Formula; Space group; Case; expt.; Theory; Result
Ba₂SnO₂S₂; I4/mmm, no. 139; (001) surface; -; r2SCAN+rVV10; ionization energy 5.36 eV
titanium beryllium carbide (Ti₄Be₂C₅); P3̄m1, no. 164; -; -; r²SCAN; "phonon-limited resistivity at 300 K along the best direction in r2SCAN 10.42 μΩ cm; ratio of the highest to the lowest resistivity by direction in r2SCAN 1.79; phonon-limited resistivity at 77 K by Ziman's formula in r2SCAN 0.40 μΩ cm; rise of the phonon-limited resistivity with temperature at 300 K 0.565 % per K; Drude lifetime of the electrons at 300 K in r2SCAN 28.0 fs; plasma energy in r2SCAN 3.78 eV"
graphane (CH); P3̄m1, no. 164; -; -; r2SCAN+rVV10; formation energy -0.12 eV/atom
HfSiO4; I41/amd; -; thermal conductivity 13.3 W/(m K) (polycrystal, 97.6% dense, 303 K, laser flash and hot disk), thermal conductivity 11 W/(m K) (polycrystal, 295 K); r²SCAN; "lattice thermal conductivity along a at 300 K by the Boltzmann equation in r2SCAN 19.34 W/(m K); lattice thermal conductivity along b at 300 K by the Boltzmann equation in r2SCAN 19.34 W/(m K); lattice thermal conductivity along c at 300 K by the Boltzmann equation in r2SCAN 22.25 W/(m K); free path beyond which half of the heat is carried at 300 K by the Boltzmann equation in r2SCAN 88.9 nm; mean lattice thermal conductivity with one isotope of each element at 300 K by the Boltzmann equation in r2SCAN 20.45 W/(m K); share of the heat-carrying phonons' scattering that is by four-phonon collisions at 300 K by the Boltzmann equation in r2SCAN 3.0 %"
Y₃C₄I₂; C2/m, no. 12; -; -; r2SCAN+D4; calculated band gap 0.00 eV
ordered K₀.₇₅Li₀.₂₅Si; Pnma, no. 62; temperature: 300; -; Boltzmann equation in PET-MAD, on a structure that the potential relaxed and DFT didn't; "mean lattice thermal conductivity at 300 K by the Boltzmann equation in a learned potential 0.60 W/(m K); lattice thermal conductivity in its best direction at 300 K by the Boltzmann equation in a learned potential 0.69 W/(m K); lattice thermal conductivity in its worst direction at 300 K by the Boltzmann equation in a learned potential 0.48 W/(m K); ratio of the best direction's lattice thermal conductivity to the worst's at 300 K by the Boltzmann equation in a learned potential 1.44; mean lattice thermal conductivity with one isotope of each element at 300 K by the Boltzmann equation in a learned potential 0.61 W/(m K); mean width of the phonons, as a share of their frequency, at 300 K by the Boltzmann equation in a learned potential 4.30 %"
tetragonal SiS2; I-42d; -; SiS2 (Ibam): formation enthalpy -250 kJ/mol, or -0.88 eV/atom (298 K, thermochemical tables); r2SCAN+rVV10; formation energy -0.75 eV/atom
Ge₃Te₂S₆; Cccm, no. 66; -; -; r2SCAN+rVV10; volume 28.5 Å³/atom
HgGaAlGeAs₄; I4̄, no. 82; (121) surface; -; r²SCAN; surface energy 0.66 J/m2
palladium tin silicide (Pd₅SnSi); P4/mmm, no. 123; -; -; r²SCAN; "ratio of the second-greatest to the greatest of the three principal plasma energies 0.95; share of sunlight that a flat surface absorbs 35 %; transmittance of daylight through a film 10 nm thick 22 %; plasmonic quality −ε1/ε2 at 300 nm 0.17; reflectance at 300 nm 39 %; contrast of the reflectance between polarisations at 300 nm 4 points"
rubidium copper tantalum telluride (RbCu₂TaTe₄); Ama2, no. 40; -; -; HSE; calculated least direct gap 1.79 eV
SrHfSe3; P63/mmc; -; -; r2SCAN+rVV10; net magnetic moment 0.00 μB/atom